Computed values

Crystal; Space group; Case; Theory; Result; expt.
tetragonal In₂MgGeN₄; I-42m, No. 121; -; PBEsol; V/N 14 Å^3/atom; -
MgZnCd2S3Se; Cm; -; PBEsol; V/N 24 Å^3/atom; -
rhombohedral Pt; R-3m, No. 166; -; rSCAN; "DOS within ~0.2 eV of EF 1.724 states/eV per atom; mean carrier speed at the Fermi energy 3.743 10⁵ m/s"; -
rhombohedral GeSiC₂; R3m, No. 160; at 10 GPa; r²SCAN50; calculated Eg 3.3 eV; -
monoclinic Cu₃LaGe; Cm, No. 8; -; BEEF-vdW; DOS within ~0.2 eV of EF 0.607 states/eV per atom; -
Cd2Cu4S3Se3; P3m1; -; r²SCAN+SOC; formation energy -0.3 eV atom⁻¹; -
tetragonal AlAg₂Au₂; I4/mmm, No. 139; -; PBEsol; bulk modulus K 135 GPa; -
dhcp Pd; -; -; PBEsol; V/N 15 Å^3/atom; Pd (Fm-3m): volume = 14.75 Å³/atom (diffraction)